According to DFT (r2SCAN), a tetragonal Ti4NbGa3(101) slab (I4/mcm, #140) (thickness t = 6.7 Å) has a magnetization M of 0.4 μB/atom. At the LDA+U level, cubic BaSrUNiO6 (F-43m, #216) shows a magnetization M of 0.2 μB/atom. According to TM, a tetragonal Co3Pd(100) slab (I4/mmm, #139) (thickness t = 7.2 Å) has a magnetization M of 1.5 μB/atom. When Fe0.333Co0.333Ni0.333 (alloy, Fm-3m) is measured, the saturation moment per atom is 1.702 μB (5 K, SQUID magnetometry). According to hybrid DFT (HSE06), orthorhombic FeCoNi (Pnma, #62) has a magnetization M of 1.8 μB/atom. According to DFT (PBEsol), the (100) surface of CrSnO4 (I-4m2) (5.7 Å film) has a magnetization M of 0.3 μB/atom. According to HSE12s, a (100)-oriented slab of RuCoNiAl (≈7 Å thick, Al → Ir substitution at the outermost Al sites) has a magnetization M of 1.3 μB/atom. At the DFT (r2SCAN) level, Cr2InCl6 (P-31m) shows a magnetization M of 0.8 μB/atom. At the hybrid DFT (HSE06) level, an orthorhombic Fe3Al2B2(110) slab (Cmmm, #65) (thickness t = 5.7 Å) shows a magnetization M of 0.9 μB/atom. According to vdW-DF-cx, a (111)-oriented slab of Ti3Ga (≈9 Å thick, Ga → Al substitution at the outermost Ga sites) has a magnetization M of 0.3 μB/atom. According to DFT (r2SCAN), orthorhombic Mn2VCo4Ga (Amm2, #38) (remark: doubtful) has a magnetization M of 1.2 μB/atom. At the DFT (r2SCAN) level, a 2D form of orthorhombic CoTeMoO6 (P21212, #18) (layer count 2) (remark: not the ground state) shows a magnetization M of 0.3 μB/atom. According to PBEsol+SOC, orthorhombic GdRu2B2 (Fddd, #70) has a magnetization M of 1.4 μB/atom. At the hybrid DFT (HSE06) level, a rhombohedral MoBiF6(10-10) slab (R-3, #148) (thickness t = 4.9 Å) shows a magnetization M of 0.4 μB/atom. According to hybrid DFT (HSE06), the (11-20) surface of CsInVCl6 (P312) (6.5 Å film) (remark: not the ground state) has a magnetization M of 0.3 μB/atom. At the GAM level, a tetragonal FeCo2Al3(110) slab (P4/mmm, #123) (thickness t = 4.0 Å) shows a magnetization M of 0.6 μB/atom. At the DFT (PBEsol) level, the (110) surface of BaCoTaO5 (C2/c) (10.6 Å film) shows a magnetization M of 0.5 μB/atom. When UIrSi3 (I4mm) is measured, the saturation moment per atom is 0.132 μB (single crystal, in a saturating field, along c, 2 K, magnetisation). According to PBEsol+SOC, UIrSi3 (I4mm) (remark: doubtful) has a magnetization M of 0.3 μB/atom. According to HISS, a tetragonal FeCoPt4Ni4(110) slab (P4mm, #99) (thickness t = 5.6 Å) (remark: doubtful: the cells may be in different spin or electronic states, so their differences needn't come from the stated change) has a magnetization M of 1.1 μB/atom. At the DFT (PBEsol) level, B2 MgTb shows a magnetization M of 3.1 μB/atom. At the DFT (PBEsol) level, a rhombohedral Ti2RhNiSb2(11-20) slab (R3m, #160) (thickness t = 4.2 Å) shows a magnetization M of 0.2 μB/atom. At the DFT (r2SCAN) level, orthorhombic Fe3Pt4Ni4 (Immm, #71) shows a magnetization M of 1.3 μB/atom. At the DFT (PBEsol) level, a tetragonal Ti2FeIr(110) slab (P4/mmm, #123) (thickness t = 4.2 Å) shows a magnetization M of 0.0 μB/atom. According to hybrid DFT (HSE06), a tetragonal Mg3MnO4(100) slab (I4/mmm, #139) (thickness t = 6.4 Å) (remark: not the ground state) has a magnetization M of 0.6 μB/atom. According to hybrid DFT (HSE06), a monoclinic gadolinium disilicate(010) slab (P21/c, #14) (thickness t = 16.5 Å) has a magnetization M of 1.3 μB/atom. At the DFT (PBEsol) level, a tetragonal MgNbCo2(110) slab (P4/mmm, #123) (thickness t = 8.6 Å) shows a magnetization M of 0.0 μB/atom. At the hybrid DFT (HSE06) level, a trigonal TlMnAsI6(11-20) slab (P312, #149) (thickness t = 11.0 Å) shows a magnetization M of 0.6 μB/atom. According to DFT (r2SCAN), PtCo4Ni3 (Pmm2) has a magnetization M of 1.3 μB/atom. At the hybrid DFT (HSE06) level, Co2Cu4Al (Cm) shows a magnetization M of 0.5 μB/atom. At the HISS level, O′3-type Na3SbCo2O6 shows a magnetization M of 0.5 μB/atom. According to hybrid DFT (HSE06), A-type samarium(III) oxide has a magnetization M of 2.0 μB/atom. At the HSE12 level, a monoclinic KFeAgF6(100) slab (C2, #5) (thickness t = 5.9 Å) shows a magnetization M of 0.4 μB/atom. According to DFT (r2SCAN), a rhombohedral MnCo3(0001) slab (R-3m, #166) (thickness t = 15.8 Å) (remark: doubtful: the result may owe much to the strain of another method's geometry) has a magnetization M of 2.1 μB/atom.